DFT results

According to r2SCAN, Li8Pb3 (R-3m) has a G of 21.8 GPa and a tensile modulus of 52 GPa.
According to r2SCAN, NaAl2F7 (Imma) has a G of 47.7 GPa and a tensile modulus of 112 GPa.
According to r2SCAN, ζ-Ta4C3 has a G of 189 GPa and a tensile modulus of 470 GPa.
At the r2SCAN level, CrB-type zirconium cobalt (no spin) shows a G of 27 GPa and a tensile modulus of 77 GPa. Measurements on ZrCo (Pm-3m) find a shear modulus of 49.2 GPa (polycrystal, 296 K, ultrasonic) and a Young's modulus of 132 GPa (polycrystal, 296 K, ultrasonic).
At the r2SCAN level, GdGa3 (P6_3/mmc) shows a G of 43.7 GPa and a tensile modulus of 110 GPa.
At the r2SCAN+U level, Mn3Cr2Si3O12 (Ia-3d) shows a G of 78 GPa and a tensile modulus of 204 GPa.
At the r2SCAN level, Ta3Re2GeSi2 (Cmcm) shows a G of 74 GPa and a tensile modulus of 202 GPa.
At the r2SCAN level, beta-trisodium hexahydroaluminate (Fm-3m) shows a G of 16.5 GPa and a tensile modulus of 42 GPa.
According to r2SCAN+U, wurtzite cobalt monoxide (P6_3mc) has a G of 34.7 GPa and a tensile modulus of 96 GPa. Experiment gives CoO (Fm-3m) a shear modulus of 72 GPa (polycrystal, 298 K) and a Young's modulus of 170 GPa.
According to PBE, NaCl-type praseodymium phosphide has a G of 50 GPa and a tensile modulus of 124 GPa.
At the r2SCAN level, KCd4Bi3 (P4/mmm) shows a G of 5 GPa and a tensile modulus of 15 GPa.
At the r2SCAN level, LiMn2Rh5Sb2 (R3m) shows a G of 53 GPa and a tensile modulus of 145 GPa.
At the r2SCAN level, YZrRh2 (Fm-3m) shows a G of 26 GPa and a tensile modulus of 74 GPa.
According to r2SCAN, La2AsH3 (P-3m1) has a G of 42.7 GPa and a tensile modulus of 107 GPa.
According to PBE, HoZn2 (Imma) has a G of 39.4 GPa and a tensile modulus of 99 GPa.
At the PBE level, Gd4Mg3Au9 (Pm-3m) shows a G of 11 GPa and a tensile modulus of 32 GPa.